L10 FeNi, biaxially strained by -2% in the (001) plane by r²SCAN => net magnetic moment 1.68 μB per atom [measured: unstrained FeNi (alloy, Fm-3m): saturation moment per atom 1.64 μB (magnetic induction)]
CuH6MgSn2 (Amm2) by PW91 (remark: doubtful: it includes the strain energy of another functional's geometry) => formation energy 0.25 eV per atom
BaCs2I6Sn (P4/m), biaxially strained by +0.5% in the (001) plane by PBEsol => volume 50.2 Å³ per atom
Co2Fe3Ni (P4/mmm), +3% biaxial (001) strain at constant perpendicular cell length by PBE => net magnetic moment 2.10 μB per atom